Ti4GaC2 (Cmcm) by r2SCAN → formation energy -0.8 eV/atom
monoclinic HfTiO4 (hafnium titanate) (P2/c) by r2SCAN → formation energy -3.5 eV/atom; vs observed: HfTiO4 (orthorhombic alpha-PbO2 type, disordered, Pbcn): formation enthalpy = -2034 kJ/mol, or -3.513 eV/atom (powder, 298 K, oxide-melt solution calorimetry with tabulated oxide enthalpies)
tetragonal ZnHg3Te4 (I-42m) by r2SCAN+rVV10 → formation energy -0.2 eV/atom
rhombohedral Ga2Ti5C3 (R-3m) by r2SCAN → formation energy -0.9 eV/atom
tetragonal NiNdCaO4 (I4mm) by r2SCAN → formation energy -2.6 eV/atom
tetragonal PtK3H5 (P4/mbm) by r2SCAN → formation energy -0.4 eV/atom
orthorhombic Mo2ZnO4 (Ima2) by r2SCAN → formation energy -1.8 eV/atom
Ti6SiC4 (Cmcm) by r2SCAN → formation energy -0.9 eV/atom
tetragonal Al3Fe4Si (P4/mmm) by r2SCAN → formation energy -0.2 eV/atom
orthorhombic PbPdO2 (lead palladium oxide) (Imma) by r2SCAN+rVV10 → formation energy -1.0 eV/atom
D88 Zr5Si3 by r2SCAN → formation energy -0.9 eV/atom; vs observed: formation enthalpy = -0.7957 eV/atom (hexagonal)
tetragonal SnRhMn2 by r2SCAN → formation energy -0.3 eV/atom
monoclinic Al3Fe7 (C2/m) by r2SCAN → formation energy -0.2 eV/atom
orthorhombic Cd3Hg2SeS4 (Imm2) by r2SCAN → formation energy -0.6 eV/atom
monoclinic Ag3AlF6 (silver hexafluoroaluminate) (C2/m) by r2SCAN+rVV10 → formation energy -2.3 eV/atom
Hf2Mn (Fd-3m) by r2SCAN → formation energy -0.1 eV/atom